Computed values

Rb2CuSb [Cmcm], element: Cu by PBEsol, harmonic → PBEsol frequency of the lowest zone-center optical mode (imaginary shown as negative) 18 cm-1, ω_max(Γ) (PBEsol, no NAC) 246 cm-1, min ωph(q) over cell-doubling q (PBEsol, < 0 if imaginary) 9 cm-1, highest phonon frequency calculated with PBEsol 249 cm-1
vacancy-ordered double perovskite rubidium hexachlorotellurate, element: Rb by PBEsol, harmonic → PBEsol frequency of the lowest zone-center optical mode (imaginary shown as negative) -19 cm-1, ω_max(Γ) (PBEsol, no NAC) 286 cm-1, min ωph(q) over cell-doubling q (PBEsol, < 0 if imaginary) -15 cm-1, largest imaginary phonon frequency from PBEsol (shown as negative, 0 if none) -19 cm-1, highest phonon frequency calculated with PBEsol 301 cm-1 [measured: highest zone-centre phonon = 300 cm⁻¹ (powder, Raman)]
tetragonal thallium indium ditelluride, element: Tl by PBEsol, harmonic → PBEsol frequency of the lowest zone-center optical mode (imaginary shown as negative) 23 cm-1, ω_max(Γ) (PBEsol, no NAC) 182 cm-1, min ωph(q) over cell-doubling q (PBEsol, < 0 if imaginary) 17 cm-1, largest imaginary phonon frequency from PBEsol (shown as negative, 0 if none) 0 cm-1, highest phonon frequency calculated with PBEsol 182 cm-1, ⟨ωph⟩ from PBEsol 80 cm-1